Calculated properties

Compound  Symmetry  System  Method  Remark  Result  measured
hcp Pd  -  -  PBEsol  -  average DOS within approximately ±0.2 eV of the Fermi level 2.290 states/eV per atom; Fermi-surface average of v$_{F}$ 2.530 10⁵ m/s  -
Pb5SeTe4  I4/mmm  -  PBEsol  -  volume per atom 32.5 Å3/atom  -
AgIn  P-6m2  -  LAK  -  volume per atom 22.8 Å3/atom  -
hexagonal Ni2In  P63/mmc  -  revTPSS  -  enthalpy of formation -0.04 eV atom⁻¹  -
C1 Cr1 N1 Zr1  R3m, no. 160  -0.5% (0001) biaxial strain  LDA  not the ground state  net magnetic moment μ 0.50 Bohr magnetons per atom  -
CuPt-ordered GaP$_{0.5}$As$_{0.5}$  -  -  HSE06  -  theoretical minimum vertical band gap 1.905 eV  GaP0.5As0.5 (alloy, F-43m): smallest direct gap 2.04 eV (polycrystal, 1e+17 carriers per cm³, 300 K, electroreflectance)
N1 Zr1  P6$_{3}$/mmc, no. 194  using the NbN cell parameters  LDA (VWN)  -  theoretical band-gap energy 0.00 eV  unstrained N1 Zr1 (phase not stated): band gap 0 eV (metallic, no gap)
Cu1 K2 Sb1  Cmcm, no. 63  +2% (001) biaxial strain  r2SCAN  -  volume per atom 33.2 Å3/atom  -
A15 Ti$_{3}$Ir  -  -3% (111) biaxial strain  PBEsol  -  average DOS within approximately ±0.2 eV of the Fermi level 1.204 states/eV per atom; strain energy E$_{s}$ 14.25 meV per atom; direction-averaged in-plane stress σ$_{ip}$ (positive for tension) -6.579 GPa  -
Bi2 Cl1 O4 Pr1  P4/mmm, no. 123  -  PBE+U  -  theoretical band-gap energy 0.49 eV  -
Co4 Cu3  P3m1, no. 156  +3% shear deformation between [1$\bar{1}$00] and [11$\bar{2}$0]  PBEsol  -  average DOS within approximately ±0.4 eV of the Fermi level 0.803 states/eV per atom; spin polarization near the Fermi level -49.31 %; largest local spin magnetic moment μ$_{spin}$ 1.639 μB; strain energy E$_{s}$ 2.209 meV per atom; τ 2.373 GPa  -
ordered Ge$_{0.75}$Si$_{0.25}$  P$\bar{4}$m2, no. 115  -  HSEsol  -  theoretical minimum vertical band gap 1.081 eV  -
NaNbO3  R3c  -  r2SCAN  -  volume per atom 11.9 Å3/atom  volume 11.93 Å³/atom (84 K, diffraction)
monoclinic NiP2  C2/c  -0.8% biaxial strain in the (100) plane  PBEsol  -  unit cell dimension a 6.364 angstrom; lattice parameter b 5.521 angstrom; c 5.533 angstrom; density 4.737 g cm⁻³; ⟨d$_{NN}$⟩ 2.163 angstrom; d$_{min}$(P–first shell) 2.163 angstrom  NiP2 (C2/c): a = 6.374, b = 5.616, c = 5.629 Å (single crystal, 100 K, single-crystal X-ray diffraction, on the paper's own axes); unstrained NiP2 (C2/c): density 4.62 g/cm³
O8 Si3 Ti1  R3m, no. 160  -  r2SCAN  -  theoretical minimum vertical band gap 4.873 eV  -
ordered Ge$_{1.5}$Si$_{1.5}$N$_{4}$  Pm, no. 6  +0.75% (001) biaxial strain  MACE-MPA-0 (machine-learned potential)  -  volume per atom 11.7 Å3/atom  -
Al1 Au1 Co2 O4  C2/m, no. 12  -  MACE-MPA-0 (machine-learned potential)  doubtful: it relaxed to a cell whose proportions differ from the given one's by over 8%  volume per atom 12.0 Å3/atom  -
Bi2 Br1 O4 Pr1  P4/mmm, no. 123  using the PrBi$_{2}$O$_{4}$I cell parameters  PBE+U  -  net magnetic moment μ 0.25 Bohr magnetons per atom  -
Ni1 Si1  Pmmn, no. 59  -  PBEsol  -  average DOS within approximately ±0.2 eV of the Fermi level 0.272 states/eV per atom; Fermi-surface average of v$_{F}$ 5.797 10⁵ m/s  -
Si4 Ta1 Ti3  Pmmm, no. 47  -  WC  -  enthalpy of formation -0.53 eV atom⁻¹  -
ordered Ge$_{1.5}$Sn$_{1.5}$N$_{4}$  P$\bar{6}$, no. 174  -1.2% (0001) biaxial strain  PBE  -  theoretical band-gap energy 0.68 eV  -
Cl2 Cs1 I1 Ti1  P4/mmm, no. 123  -  LDA (VWN)  -  net magnetic moment μ 0.40 Bohr magnetons per atom  -
Ge1 Mn6 Zn1  P4/mmm, no. 123  -  PBE  not the ground state  enthalpy of formation 0.08 eV atom⁻¹  -
WSSe  P3m1  -  GLLB-SC  -  theoretical minimum vertical band gap 1.262 eV  WSSe (alloy, P63/mmc): optical gap 1.77 eV (1 layer, micro-photoluminescence peak)
Pb1 S3 Ti1  Amm2, no. 38  -  PBE  -  volume per atom 23.7 Å3/atom  -
AlCl3  C2/m  -2.25% biaxial strain in the (001) plane  GW (G0W0 from PBE)  -  theoretical band-gap energy 7.84 eV  -
ordered In$_{0.4}$Ga$_{0.6}$Sb  Imm2, no. 44  -1.2% axial strain in the [100] direction  r2SCAN  -  volume per atom 31.1 Å3/atom  -
Si4 Ta2 Ti1 Zr1  Pmm2, no. 25  +1.5% axial strain in the [010] direction  PBE  -  unit cell dimension a 3.598 angstrom; lattice parameter b 7.744 angstrom; c 4.672 angstrom; density 7.822 g cm⁻³; ⟨d$_{NN}$⟩ 2.646 angstrom; d$_{min}$(Zr–first shell) 2.690 angstrom  -
Ge2 Pb1 Si1  P$\bar{4}$m2, no. 115  -  PET-OMAD-S (machine-learned potential)  without LO-TO splitting  ω$_{max}$(Γ) 346 cm^-1  -
beta-tridymite SiO$_{2}$  P6$_{3}$/mmc, no. 194  pressure: 6 GPa  HSE06@PBE  -  theoretical minimum vertical band gap 7.283 eV  SiO2 (P42/mnm) at ambient pressure: optical gap 8.75 eV (single crystal, 290 K, optical absorption threshold)
Zr3SiO8  P2/m  -  r2SCAN  -  mean distance between the zirconium site and the 6 closest atoms 2.093 angstrom  -
NiPt  R-3m  +1.2% uniaxial strain along [0001]  LDA  -  average DOS within approximately ±0.2 eV of the Fermi level 1.624 states/eV per atom; Fermi-surface average of v$_{F}$ 3.211 10⁵ m/s; spin polarization near the Fermi level -58.36 %; largest local spin magnetic moment μ$_{spin}$ 0.720 μB  unstrained Ni0.5Pt0.5 (alloy, Fm-3m): ordered moment 0.28 μB (for Ni, magnetic diffuse neutron scattering)